* Na<sub>3</sub>Sn<sub>2</sub>NbN<sub>4</sub> (P6<sub>3</sub>/mmc): r2SCAN volume 15.0 Å³/atom
* Pd<sub>2</sub>AgGa (P4/mmm), compare: mixture: LDA calculated band gap in LDA 0.00 eV
* La2ZnSb4 (P-4m2): PBE volume 29.0 Å³/atom
* PbSn<sub>2</sub>F<sub>6</sub> (P1): r2SCAN+rVV10 net magnetic moment 0.00 μB/atom
* Ti2Sb (I4/mmm): r2SCAN largest atomic moment 0.58 μB, magnetisation 0.00 T, size of the spin polarisation at Fermi level 0.0 %, lead of parallel spins over the best other order -15 meV per magnetic atom
* Lu<sub>2</sub>Mo<sub>3</sub>Si<sub>4</sub> (P2<sub>1</sub>/c): PBE density 8.46 g/cm³, energy above competing phases 8 meV/atom, cohesive energy 5.74 eV/atom, states at Fermi level 0.36 per eV per atom
* KGaO2 (Cmce): r2SCAN density 3.60 g/cm³, energy above competing phases 49 meV/atom, cohesive energy 4.34 eV/atom; vs lab value: KGaO2 (Pbca): density 3.78 g/cm³
* KNaNi<sub>2</sub>F<sub>6</sub> (Pmc2<sub>1</sub>): r2SCAN volume 12.2 Å³/atom
* Lu<sub>3</sub>InO<sub>6</sub> (R3): r2SCAN+U calculated least direct gap 3.77 eV
* ScB2C (Pbam): r2SCAN bulk modulus 200 GPa
* FeBrF (C2/m): r2SCAN+rVV10 volume 18.5 Å³/atom
* Zr2CoH5 (I4cm): PBE net magnetic moment 0.08 μB/atom
* CeB<sub>6</sub> (cerium hexaboride) (Pm-3m): r2SCAN volume 10.1 Å³/atom; vs lab value: volume 10.11 Å³/atom (100 K, diffraction)
* CdZn<sub>2</sub>F<sub>6</sub> (R-3): HSE06 calculated band gap 5.91 eV
* cubic rhodium monosilicide (P2<sub>1</sub>3), compare: structure: PBE against the same structure energy in PBE above the lower structure in its try's report 28 meV per atom
* MnSO<sub>4</sub> (manganous sulfate) (P-1): r2SCAN+U volume 11.9 Å³/atom; vs lab value: MnSO4 (Cmcm): volume 12.09 Å³/atom (diffraction)
* Li<sub>2</sub>CdPb (Fm-3m): r2SCAN formation energy -0.30 eV/atom
* ScAu<sub>2</sub>In (Fm-3m): PBE bulk modulus 103 GPa
* NaCaN (P4<sub>2</sub>/mmc): r2SCAN net magnetic moment 0.00 μB/atom
* Rb<sub>2</sub>Te<sub>2</sub> (Pbam): r2SCAN+rVV10 formation energy -1.03 eV/atom
* HgV<sub>2</sub>O<sub>6</sub> (mercury(II) metavanadate) (I4<sub>1</sub>): PBE calculated band gap 3.12 eV
* FeB<sub>2</sub>O<sub>4</sub> (C222<sub>1</sub>): r2SCAN+U density 3.91 g/cm³, energy above competing phases 55 meV/atom
* CsNaV2O6 (C2/c): r2SCAN density 3.51 g/cm³, energy above competing phases 10 meV/atom, cohesive energy 5.33 eV/atom
* LiAgMnS<sub>2</sub> (Fdd2): r2SCAN density 4.05 g/cm³, energy above competing phases 41 meV/atom, cohesive energy 3.62 eV/atom
* BaAs3 (C2/m): r2SCAN+rVV10 formation energy -0.80 eV/atom
* Na<sub>3</sub>PbCl<sub>6</sub> (P2<sub>1</sub>/c): r2SCAN+rVV10 (remark: the magnetic order is undecided) largest atomic moment 0.19 μB, magnetisation 0.05 T, lead of parallel spins over the best other order 0.0 meV per magnetic atom
* Mg5GeSb2 (R-3m): r2SCAN net magnetic moment 0.00 μB/atom
* antifluorite Rb2S (Fm-3m): G₀W₀@r2SCAN, before the exciton calculated band gap by G0W0, before the exciton 3.87 eV
* Cs<sub>3</sub>Sb<sub>3</sub>O<sub>8</sub> (P-3m1): HSE06 calculated least direct gap 2.94 eV
* CsBa4Au3Sb2 (R3m): r2SCAN+rVV10 shear modulus 15 GPa, Young's modulus 40 GPa
* Re<sub>3</sub>OsN (P-3m1): r2SCAN shear modulus 236 GPa, Young's modulus 595 GPa
* orthorhombic samarium manganite: r2SCAN+U (remark: 4f levels left out) calculated least direct gap 0.38 eV